Simulation summary

DFT (PBE) run on CuAu-ordered Ga0.5Al0.5N, uniaxial strain ∥ [001]: -1.5% finished: lattice constant a = 3.185 Å, lattice constant c = 4.395 Å, density = 4.646 g/cm³, mean distance to the nearest neighbour = 1.920 Å, shortest distance from Ga to its first shell of neighbours = 1.966 Å, longest distance from Ga to its first shell of neighbours = 1.966 Å
DFT (PBE) run on orthorhombic P2TeO8 (space group Pnnm), biaxial ε_∥ = +3%, (001) plane finished: lattice constant a = 7.251 Å, lattice constant b = 7.989 Å, lattice constant c = 5.146 Å, density = 3.537 g/cm³, mean distance to the nearest neighbour = 1.587 Å, shortest distance from O to its first shell of neighbours = 1.458 Å
DFT (PBE) run on rhombohedral Ni15Ho2Ge2 (space group R-3m) finished: lattice constant a = 8.309 Å, lattice constant c = 12.20 Å
DFT (PBEsol) run on tetragonal ZnNi3Fe2 (space group P4/mmm) finished: lattice constant a = 2.519 Å, lattice constant c = 20.82 Å, density = 8.878 g/cm³, mean distance to the nearest neighbour = 2.478 Å
r2SCAN meta-GGA run on Ta3NbO10 (space group Pmm2) finished: lattice constant a = 3.832 Å, lattice constant b = 7.340 Å, lattice constant c = 6.202 Å, density = 7.575 g/cm³, mean distance to the nearest neighbour = 1.930 Å
DFT (PBE) run on tetragonal Ni5Pt6Mn (space group P4/mmm) finished: lattice constant a = 2.738 Å, lattice constant c = 21.83 Å, density = 15.41 g/cm³, mean distance to the nearest neighbour = 2.650 Å, shortest distance from Mn to its first shell of neighbours = 2.712 Å, longest distance from Mn to its first shell of neighbours = 2.738 Å
DFT (PBE) run on monoclinic AlB7N8 (space group Cm), biaxial ε_∥ = +3%, (001) plane finished: lattice constant a = 11.88 Å, lattice constant b = 2.707 Å, lattice constant c = 8.802 Å, density = 3.263 g/cm³, mean distance to the nearest neighbour = 1.587 Å, shortest distance from Al to its first shell of neighbours = 1.802 Å
PBE+U run on NiSb2VO6 (space group P21/c) finished: lattice constant a = 5.403 Å, lattice constant b = 5.827 Å, lattice constant c = 9.564 Å, β of the conventional cell = 122.6 °
r2SCAN+rVV10 run on monoclinic SnGe4SeTe4 (space group Cm), biaxial ε_∥ = -3%, (100) plane finished: lattice constant a = 7.587 Å, lattice constant b = 4.053 Å, lattice constant c = 17.70 Å, density = 6.113 g/cm³, mean distance to the nearest neighbour = 2.762 Å, shortest distance from Ge to its first shell of neighbours = 2.725 Å
DFT (PBE) run on cubic AlAgRhRu (space group F-43m) finished: lattice constant a = 6.182 Å, density = 9.524 g/cm³, mean distance to the nearest neighbour = 2.677 Å
DFT (PBE) run on monoclinic AlGa6N7 (space group C2/m), biaxial ε_∥ = -0.5%, (100) plane finished: lattice constant a = 9.523 Å, lattice constant b = 4.218 Å, lattice constant c = 6.676 Å, density = 6.793 g/cm³, mean distance to the nearest neighbour = 2.093 Å, shortest distance from Ga to its first shell of neighbours = 2.102 Å
rev-vdW-DF2 run on trigonal MoW3Se4Te4 (space group P3m1), biaxial ε_∥ = -1%, (0001) plane finished: lattice constant a = 3.385 Å, lattice constant c = 27.43 Å, density = 8.993 g/cm³, mean distance to the nearest neighbour = 2.619 Å, shortest distance from Se to its first shell of neighbours = 2.542 Å, longest distance from Se to its first shell of neighbours = 2.557 Å
DFT (PBEsol) run on In2GaN3 (space group Cm), -1.5% biaxial strain in the (010) plane finished: lattice constant a = 12.42 Å, lattice constant b = 3.449 Å, lattice constant c = 7.987 Å, density = 6.856 g/cm³, mean distance to the nearest neighbour = 2.019 Å, shortest distance from In to its first shell of neighbours = 2.105 Å
DFT (PBEsol) run on MnPtAgPb (space group F-43m) finished: lattice constant a = 6.573 Å, density = 13.21 g/cm³, mean distance to the nearest neighbour = 2.846 Å
PBE+U run on rhombohedral ZnMn3Cs4F12 (space group R-3m) finished: lattice constant a = 6.314 Å, lattice constant c = 31.02 Å
DFT (PBEsol) run on rutile TiO2 (space group P4_2/mnm), biaxial ε_∥ = -0.5%, (001) plane finished: lattice constant a = 4.571 Å, lattice constant c = 2.952 Å, density = 4.299 g/cm³, mean distance to the nearest neighbour = 1.945 Å, shortest distance from O to its first shell of neighbours = 1.945 Å, longest distance from O to its first shell of neighbours = 1.966 Å [experiment: unstrained TiO2 (rutile, P42/mnm): a = 4.594, c = 2.959 Å, density = 4.25 g/cm³]